1T-hafnium disulfide, 2D sheet, 1 layer; optB88-vdW; orientationally averaged effective hole mass (harmonic average) 0.265 mₑ
double perovskite TiLa2MgO6; DFT (PBE); volume per atom 12 Å3/atom; vs expt.: volume 12.10 Å³/atom (diffraction)
MgZn4O5 (R3m), Ga substituting for Zn (site 4 of 4), 8.33% Ga; DFT (PBE); cell parameter a 3.276 Å; cell length c 39.97 Å; average bond length at the dopant site (4 nearest neighbors) 1.909 Å; atomic volume change ΔΩ/Ω_0 0.753 %
delta′-dititanium nitride (I4_1/amd), (001) surface, 6.7 Å film; BLYP; density of electronic states g(E) within roughly 0.2 eV on either side of the Fermi level 0.729 states/eV per atom